Calculated properties

hexagonal perovskite Ba5Ta4O15 was studied in HSEsol, where its E_f equals -3.21 eV atom⁻¹.
defect chalcopyrite mercury thiogallate was studied in hybrid DFT (HSE06), where its E_f equals -0.66 eV atom⁻¹.
Within PBE+D3, cubic yttrium oxide is found to have an E_f of -3.66 eV atom⁻¹. In experiments on Y2O3 (Ia-3), the formation enthalpy is -455.4 kcal/mol (cubic, 298 K).
Within hybrid DFT (HSE06), B2 ScAl (Pm-3m) is found to have an E_f of -0.47 eV atom⁻¹.
Within hybrid DFT (HSE06), δ-molybdenum mononitride (P63mc, no. 186) is found to have an E_f of -0.41 eV atom⁻¹. Experiment gives MoN (phase not stated) a formation enthalpy of -70 kJ/mol.
LaOBr (P4/nmm) was studied in rVV10, where its E_f equals -3.13 eV atom⁻¹.
wurtzite cadmium selenide was studied in BEEF-vdW, with its ensemble's spread, where its E_f equals -0.63 eV atom⁻¹. Measurements on it find a formation enthalpy of -143.1 kJ/mol, or -0.7416 eV/atom (α, 298.15 K, selected value from second and third law evaluations, vapour pressure and EMF).
α-ThSi2-type lanthanum disilicide was studied in HSEsol, where its E_f equals -0.74 eV atom⁻¹. In the lab, LaSi2 (I41/amd) shows a formation enthalpy of -44.4 kcal/mol (298 K).
potassium trihydrogen selenite (Pbcn, no. 60) was studied in HSEsol, where its E_f equals -1.11 eV atom⁻¹. In the lab, it shows a formation enthalpy of -1329.1 kJ/mol (polycrystal, 298.15 K, solution calorimetry).
γ-germanium nitride (Fd-3m, no. 227) was studied in vdW-DF-cx, where its E_f equals -0.13 eV atom⁻¹. When Ge3N4 (phase not stated) is measured, the formation enthalpy is -61.9 kJ/mol (298 K).
Within r2SCAN+D3, Li2In2SiS6 (Cc, no. 9) is found to have an E_f of -1.05 eV atom⁻¹.
Pb2(VO)3(SeO3)5 (Pnma, no. 62) was studied in BLYP (remark: it relaxed far from the starting structure), where its E_f equals -1.39 eV atom⁻¹.
Ba2HgS5 (Pnma, no. 62) was studied in optB86b-vdW, where its E_f equals -1.26 eV atom⁻¹.
Within hybrid DFT (HSE06), Cs2Cd3Te4 (Ibam) is found to have an E_f of -0.86 eV atom⁻¹.
pyrite-type manganese diselenide was studied in r2SCAN+D4, where its E_f equals -0.66 eV atom⁻¹. In experiments on MnSe2 (Pa-3), the formation enthalpy is -180.5 kJ/mol (single crystal, 298.15 K, recalculated from 630-760 K with estimated heat capacity, emf).
indium antimonide was studied in LAK, where its E_f equals -0.34 eV atom⁻¹. Experiment gives it a formation enthalpy of -30.5 kJ/mol, or -0.158 eV/atom.